DFT results

HgZn2Cd2STe4 [P1] was studied in WC, where its calculated VBM–CBM gap equals 0.52 eV. CrW2Se4Te2 [P3m1, no. 156] (pressurized to 4 GPa) was studied in evGW0@r2SCAN, where its calculated VBM–CBM gap equals 0.65 eV. BiNbO4 [I41/a] (on the lattice of BiVO4) was studied in DFT-HSE06, where its calculated direct band gap equals 4.146 eV and its hole eff. mass (directional harmonic avg.) equals 1.268 m_0. As measured, unstrained BiNbO4 (P-1) has a band gap of 3.36 eV (powder, diffuse reflectance). Within CHGNet 0.3.0 (machine-learned potential), Pd3Ag intermetallic [Cmmm, no. 65] is found to have a Voigt–Reuss–Hill shear modulus of 23.71 GPa, a polycrystalline Young's modulus (Hill) of 67.17 GPa, a ν (Hill average) of 0.416, an aggregate compressional wave velocity VP of 3.857 km/s, a speed of sound (shear waves, polycrystal) of 1.461 km/s and a Debye temperature from elastic constants of 196.0 K. FeIr2Al4 intermetallic [P42/mmc, no. 131] was studied in WC (remark: doubtful: it includes the strain energy of another functional's geometry), where its total energy with respect to the I4/mmm-ordered phase equals -10.06 meV per atom. WSnS4 (tungsten tin sulfide) [P-6m2, no. 187] was studied in r2SCAN+rVV10 (remark: doubtful: the gap is so narrow that the bands may be crossed or inverted), where its calculated direct band gap equals 1.306 eV. Within DFT (LDA), Lu2Cu2S5 (lutetium copper sulfide) [P42/m, no. 84] is found to have a calculated VBM–CBM gap of 0.00 eV. Within DFT-HSE06, Mg2LuBiO6 (magnesium lutetium bismuth oxide) [R3, no. 146] (remark: doubtful) is found to have a hole eff. mass (directional harmonic avg.) of 1.980 m_0. Within DFT-PBEsol, CdSnCl6 (cadmium tin chloride) [R-3, no. 148] is found to have a calculated direct band gap of 1.970 eV. Fe2Se3 (iron selenide) [R-3, no. 148] was studied in MACE-MPA-0 (machine-learned potential), where its bulk elastic modulus equals 36 GPa. Sr8CuN4 [R-3m] was studied in DFT-r2SCAN, where its density of states within about 0.4 eV of the Fermi energy equals 0.249 states/eV per atom. C10H8As3O6V [C2, no. 5] was studied in HISS (remark: doubtful), where its hole eff. mass (directional harmonic avg.) equals 2.972 m_0. Within SevenNet-0 (machine-learned potential), La2NiP [Pnma] is found to have a Voigt–Reuss–Hill shear modulus of 15.95 GPa, a polycrystalline Young's modulus (Hill) of 43.72 GPa, a ν (Hill average) of 0.370, an aggregate compressional wave velocity VP of 3.484 km/s, a speed of sound (shear waves, polycrystal) of 1.581 km/s and a Debye temperature from elastic constants of 184.2 K. Within DFT-PBEsol, Zn4Cd3S3Se4 [R3m, no. 160] (remark: doubtful) is found to have a density of states within about 0.4 eV of the Fermi energy of 0.265 states/eV per atom. Within MACE-MPA-0 (machine-learned potential), LuCa2SbO6 [C2/m, no. 12] is found to have a formation enthalpy of -2.88 eV per atom. Pt6GeSi2 [Fmmm, no. 69] ((001) plane strained biaxially by +1.6%) was studied in WC, where its density of states within about 0.2 eV of the Fermi energy equals 0.265 states/eV per atom. Pb4H6Cl10Si4 [P-1, no. 2] was studied in rMGGAC, where its calculated VBM–CBM gap equals 3.01 eV. Sc4TiCd5 intermetallic [P4/mmm, no. 123] ((110) plane strained biaxially by -0.5%) was studied in DFT-r2SCAN, where its density of states within about 0.2 eV of the Fermi energy equals 0.776 states/eV per atom, its spin polarization near the Fermi level equals 3.82 % and its maximum site-projected spin moment equals 1.133 μB. Within r2SCAN+SOC, PtBi [P63/mmc] (on the lattice of PtSb) is found to have a density of states within about 0.2 eV of the Fermi energy of 0.438 states/eV per atom. Within DFT-HSE06, W2TiMoS8 (tungsten titanium molybdenum sulfide) [P3m1, no. 156] ((0001) plane strained biaxially by +0.8%) is found to have a calculated VBM–CBM gap of 0.00 eV. MoPt2 intermetallic [Immm, no. 71] (pressurized to 12 GPa) was studied in HSE12s, where its calculated VBM–CBM gap equals 0.00 eV. NbOBr2 [C2] was studied in HSE06+D3, where its cell volume per atom equals 23.4 Å^3/atom. Within TPSS, Cu2CoI4 [Fmm2] is found to have a maximum site-projected spin moment of 2.264 μB. Within PET-OMat-S (machine-learned potential), Ru2CuNiAl4 intermetallic [P4mm, no. 99] is found to have a Voigt–Reuss–Hill shear modulus of 82.71 GPa, a polycrystalline Young's modulus (Hill) of 211.6 GPa, an elastic constant C11 of 239.7 GPa, an elastic constant C12 of 121.3 GPa, an elastic constant C13 of 119.0 GPa and an elastic constant C33 of 237.9 GPa.